## CS14 in R-3m
PET-MAD-S 1.6+D3(BJ) (machine-learned potential) results
atomic volume: 25.7 A^3/atom
measured: volume = 25.30 Å³/atom (diffraction)

## VWGe4 in C2/m
vdW-DF2 results
atomic volume: 16.9 A^3/atom

## TiPtSe4 in P-3m1
rev-vdW-DF2 results
atomic volume: 21.5 A^3/atom

## Li2HfBr6 in P-31m
rev-vdW-DF2 results
atomic volume: 26.5 A^3/atom

## CsAgS3 in C2/c, +2% biaxial strain parallel to (001)
DFT-r2SCAN results
atomic volume: 29.2 A^3/atom

## CrRhPd6 in P4/mmm, -3% biaxial strain in the (110) plane
MACE-MPA-0 (machine-learned potential) results
atomic volume: 14.7 A^3/atom

## BaTiP2 in R-3m
PET-MAD-S 1.6 (machine-learned potential) results
atomic volume: 22.9 A^3/atom

## SrCaFeGeO6 in P42/mmc
DFT-r2SCAN results
atomic volume: 10.9 A^3/atom

## Y2Pt4MgGa in P-3m1
PET-OMat-S (machine-learned potential) results
atomic volume: 19.4 A^3/atom

## AuCuIn2O2Se2 in P-4m2
TM results
atomic volume: 16.6 A^3/atom

## SnTiMoSe6 in P3m1
rVV10 results
atomic volume: 23.6 A^3/atom

## Pd3Ag2 in P4/mmm
EAM (force field) results
atomic volume: 15.5 A^3/atom

## TaTi2Si3C6 in P3m1
DFT-r2SCAN results
atomic volume: 11.9 A^3/atom

## Mg2Au3Ag4 in C2/m
MS-PBEl results
atomic volume: 17.2 A^3/atom

## WSTe in P3m1
r2SCAN+rVV10 results
atomic volume: 21.7 A^3/atom

## Al4Pb in P-3m1
MACE-MPA-0 (machine-learned potential) results
atomic volume: 20.6 A^3/atom

## ordered GaSe0.75S0.25 in P1, Cm-ordered, unlike-pair fraction 39%
HSE06+D3 results
atomic volume: 24.4 A^3/atom

## C5H4F2OS2 in C2/c, +1% biaxial strain parallel to (100)
r2SCAN+D3(BJ) results
atomic volume: 13.0 A^3/atom

## CdMg2ZnS4 in P3m1
DFT-HSE06 results
atomic volume: 22.6 A^3/atom

## Ruddlesden-Popper Sr2SnO4 in I4/mmm
DFT-PBEsol results
atomic volume: 14.8 A^3/atom

## Sr6TaO8 in Fm-3m
DFT-r2SCAN results
atomic volume: 17.7 A^3/atom

## ZnHg4Se2Te3 in I-4m2, +0.5% biaxial strain parallel to (001)
MACE-MPA-0 (machine-learned potential) results
atomic volume: 33.3 A^3/atom

## La3In2Ga in P-3m1, -0.8% biaxial strain parallel to (11-20)
DFT-PBEsol results
atomic volume: 28.0 A^3/atom

## Cd4GeSTe4 in I4mm
SevenNet-0 (machine-learned potential) results
atomic volume: 29.0 A^3/atom

## Ca2Sn3O8 in C2/m
SevenNet-l3i5 (machine-learned potential) results
atomic volume: 14.4 A^3/atom

## Mg4SiGeO8 in F-43m, -1.5% biaxial strain parallel to (001)
DFT-PBEsol results
atomic volume: 9.6 A^3/atom

## corundum-type vanadium sesquioxide
DFT-PBEsol results
remark: doubtful
atomic volume: 9.4 A^3/atom
measured: volume = 9.88 Å³/atom (diffraction)

## Mg3Ag2P2S in P4/mmm, external pressure of 12 GPa
PET-OMAD-S (machine-learned potential) results
atomic volume: 15.6 A^3/atom

## Sc2MnZrO6 in R3
DFT-PBEsol results
atomic volume: 11.8 A^3/atom

## Mo3Nb in Cmcm
DFT-r2SCAN results
atomic volume: 16.2 A^3/atom

## Li3UO4 in I4/mmm
DFT-PBEsol results
atomic volume: 10.3 A^3/atom

## CaBaP2Te3Se3 in P1
PET-MAD-S 1.6+D3(BJ) (machine-learned potential) results
atomic volume: 30.1 A^3/atom